## MnV4Te4 in Cm, monoclinic
r²SCAN+rVV10 results
theoretical density: 6.43 g/cm³
signed distance to the hull of all other phases (positive above): 66 meV per atom
cohesive energy of the solid: 4.21 eV/atom

## Be2CO4 in I-42d, tetragonal
r²SCAN results
shear modulus: 154 GPa
Young modulus: 380 GPa

## LiTi2VN4 in R-3m
r²SCAN results
theoretical density: 4.62 g/cm³
signed distance to the hull of all other phases (positive above): 49 meV per atom
cohesive energy of the solid: 5.85 eV/atom
density of states at the Fermi energy: 0.18 per eV per atom

## NaLiS in Pnma, orthorhombic
HSE06 results
theoretical minimum direct band gap: 4.41 eV

## YIr2O6 in P-31m, trigonal
r²SCAN results
theoretical density: 8.43 g/cm³
signed distance to the hull of all other phases (positive above): 70 meV per atom
cohesive energy of the solid: 5.59 eV/atom

## V2O5 (vanadium(V) oxide) in P21/c, monoclinic
HSE06 results
theoretical minimum direct band gap: 2.51 eV
experimental value: V2O5 (Pmmn): smallest direct gap = 2.3 eV (powder, diffuse reflectance)

## CaPdO2 in Cmcm, orthorhombic
r²SCAN results
net spin moment: 0.00 μ_B/atom

## Mg2CrO4 in Pbcm, orthorhombic
r²SCAN results
volume: 10.1 Å³/atom

## Co3Ni4 in I4/mmm, tetragonal
r²SCAN results
volume: 10.6 Å³/atom

## Y3Sc(OH)12 in Pm
vdW-DF3-opt2 results
theoretical density: 3.70 g/cm³
signed distance to the hull of all other phases (positive above): 31 meV per atom

## monoclinic WO2 in P21/c
HSE06 results
theoretical bandgap energy: 0.00 eV

## SrSnO in P-1, triclinic
r²SCAN results
theoretical density: 5.17 g/cm³
signed distance to the hull of all other phases (positive above): 83 meV per atom
cohesive energy of the solid: 4.53 eV/atom
density of states at the Fermi energy: 0.04 per eV per atom

## Ba3Ni2SeO9 in P3m1
r²SCAN+U results
spin-spiral stabilization energy relative to the most stable collinear configuration: 0.7 meV per magnetic atom
spin-spiral twist rate q: 440 ° per nm
real-space periodicity of the spiral magnetic order: 8 angstrom
deviation from collinearity of the nearest mutually rotated spins in the spin spiral: 60 °

## TiV2Co9 in P-3m1
r²SCAN results
net spin moment: 0.54 μ_B/atom

## Cu2NbO3 in P4/nmm, tetragonal
r²SCAN results
net spin moment: 0.00 μ_B/atom

## Sr2LaTaO6 in Pc, monoclinic
derived from the RPA on formation and cohesion (on r²SCAN's orbitals) results
RPA formation energy per O atom: -5.58 eV

## Y4InN5 in C2/m
HSE06 results
theoretical minimum direct band gap: 2.19 eV

## Th4AuAs3 in Cmcm
HSE06 results
theoretical bandgap energy: 0.00 eV

## Mn3Pd4Te4 in P-43m, cubic
r²SCAN results
enthalpy of formation: -0.45 eV/atom

## RuCu3Si3 in P-3m1, trigonal
r²SCAN results
volume: 12.8 Å³/atom

## Na3AlOs2Si2O12 in I41/acd, tetragonal
r²SCAN results
volume: 11.0 Å³/atom

## L12 TiPt3 in Pm-3m, cubic, (111) face
r²SCAN results
workfunction: 5.25 eV
experimental value: work function = 5.02 eV (single crystal, (111) face, ultraviolet photoelectron spectroscopy)

## Y2RuO7 in C2/m
r²SCAN+rVV10 results
theoretical density: 4.74 g/cm³
signed distance to the hull of all other phases (positive above): 159 meV per atom
cohesive energy of the solid: 5.79 eV/atom

## SnIr2O7 in P21/c, monoclinic
r²SCAN+rVV10 results
volume: 10.9 Å³/atom

## Cr3N2 in I4/mmm, (001) surface
r²SCAN+rVV10 results
γ_surf: 2.09 J m⁻²

## PtSbTe in P213, cubic, ISPIN = 1
r²SCAN+rVV10 results
theoretical bandgap energy: 0.00 eV

## Th3SiPON in R3m, rhombohedral
r²SCAN results
shear modulus: 61 GPa
Young modulus: 157 GPa

## Zn3BN3 in R3c, rhombohedral
r²SCAN results
enthalpy of formation: -0.34 eV/atom

## Y2ScFe6Os3B6 in R-3m
r²SCAN results
volume: 12.0 Å³/atom

## Ba3RhSe5 in P21/c, monoclinic
r²SCAN results
volume: 31.3 Å³/atom

## InSi2Sb in P21
r²SCAN+rVV10 results
enthalpy of formation: -0.01 eV/atom

## LaCo4Al in Cmmm, (041) surface
r²SCAN results
γ_surf: 1.63 J m⁻²